Simulation summary

Compound  Space group  Case  Method  Remark  Result  experimental value
Li8HfO6  R-3  at 2.5 GPa  vdW-DF-cx  -  reciprocal of the direction-averaged inverse hole effective mass 1.253 m_0  -
rhombohedral ScBiAl$_2$O$_6$  R3  +1.6% [0001] uniaxial strain, lateral dimensions fixed  MACE-MPA-0 (machine-learned potential)  -  E(ε) − E(0) 1.779 meV/atom; uniaxial stress σ (positive in tension) 3.273 GPa  -
4H-Si  P6$_3$/mmc  -  hybrid DFT (HSE06)  -  calculated bandgap 1.48 eV  Si (diamond cubic, Fd-3m): band gap 1.1 eV
Ge2BiSb3Te8  Pm  -  PW91  -  calculated direct band gap 0.289 eV  -
SnC2Si9  P3  -2% biaxial strain in the (0001) plane  GFN1-xTB (tight binding)  -  reciprocal of the direction-averaged inverse hole effective mass 0.637 m_0; E(ε) − E(0) 11.56 meV/atom; average in-plane stress (σ$_{xx}$ + σ$_{yy}$)/2 (tensile > 0) -5.192 GPa  -
tetragonal CuBiOTe  P4/nmm  -1.5% uniaxial strain parallel to [001]  DFT-PBE  -  atomic volume 19.9 Å3/atom  -
marcasite-type OsP$_2$  -  -0.8% uniaxial strain parallel to [010]  DFT-PBE  -  longest Os–neighbour distance in the first coordination sphere 2.396 angstrom; strain averaged over the two transverse directions 0.148 %  -
GaAlAs2  F-43m  -  DFT-PBEsol  -  atomic volume 23.0 Å3/atom  -
monoclinic MnSb2S4  C2/m  +1.5% biaxial strain in the (001) plane, other dimensions held  r²SCAN+rVV10  -  net magnetization 0.71 μB per atom  -
tetragonal TeI$_2$  P4$_2$/mnm  -  PBE+D3(BJ)  -  atomic volume 46.5 Å3/atom  -
Sn2Mo2S7Se  P3m1  +1% uniaxial strain along [11-20]  PBE+D3(BJ)  -  atomic volume 19.9 Å3/atom  -
monoclinic MoMn$_3$O$_8$  P2/m  biaxial ε$_∥$ = +2%, (001) plane  DFT (LDA)  -  net magnetization 0.29 μB per atom  -
trigonal Al$_4$ZrC$_4$  P-3m1  -  DFT (r2SCAN)  -  electronic density of states near the Fermi level (within about 0.4 eV) 0.106 states/eV per atom  -
trigonal ordered Ta$_{0.5}$Nb$_{0.5}$S$_{1.5}$Se$_{0.5}$  P3m1  -  PBE+D3(BJ)  -  formation enthalpy -1.08 eV atom⁻¹  -
trigonal Bi$_2$SbS$_3$  P3m1  -  DFT (LDA)  -  electronic density of states near the Fermi level (within about 0.4 eV) 0.143 states/eV per atom  -
tetragonal ordered Hf$_{0.5}$Ti$_{0.5}$O$_2$  I-4m2  biaxial ε$_∥$ = +0.75%, (001) plane  DFT (LDA)  -  calculated direct band gap 2.361 eV  -
orthorhombic Y$_3$BiO$_4$Se$_2$  Amm2  (010) in-plane biaxial strain of +1%, no out-of-plane cell relaxation  DFT-PBEsol  doubtful: the k-points may have missed a band edge, or a crossing of bands  calculated bandgap 1.64 eV  -
Sc3In2N5  I4/mmm  -  PET-OMat-S+D3(BJ) (machine-learned potential)  -  G$_{VRH}$ 122.9 GPa; Young's modulus (Voigt–Reuss–Hill average) 302.5 GPa; elastic stiffness constant C$_{11}$ 376.4 GPa; elastic stiffness constant C$_{12}$ 79.05 GPa; elastic stiffness constant C$_{13}$ 116.7 GPa; elastic stiffness constant C$_{33}$ 311.2 GPa  -
hexagonal LiCaGa  P-6m2  -  DFT (r2SCAN)  -  ρ$_{calc}$ 2.777 g/cm³; mean nearest-neighbour distance 2.927 angstrom; lattice parameter along the a axis 4.811 angstrom; unit cell dimension c 10.45 angstrom; average of the 3 shortest interatomic distances from the Ga site 2.783 angstrom  -
trigonal InGaAlAs$_3$  P3m1  -  DFT (r2SCAN)  -  conduction-band effective mass 0.06 m_0  -
InGa3Al2Sb6  Cm  -  MACE-MPA-0 (machine-learned potential)  without LO-TO splitting  top zone-centre optical mode 289 1/cm  -
hexagonal GdZnTl  P6$_3$/mmc  biaxial ε$_∥$ = +1.6%, (0001) plane  DFT (r2SCAN)  doubtful  electronic density of states near the Fermi level (within about 0.2 eV) 0.367 states/eV per atom; spin polarization around the Fermi energy -4.26 %  -
VNiGe2Si2  F222  -  DFT (r2SCAN)  -  electronic density of states near the Fermi level (within about 0.2 eV) 0.723 states/eV per atom  -
monoclinic In$_3$Ga$_2$AlP$_6$  Cm  -  DFT (LDA)  -  reciprocal of the direction-averaged inverse hole effective mass 0.189 m_0  -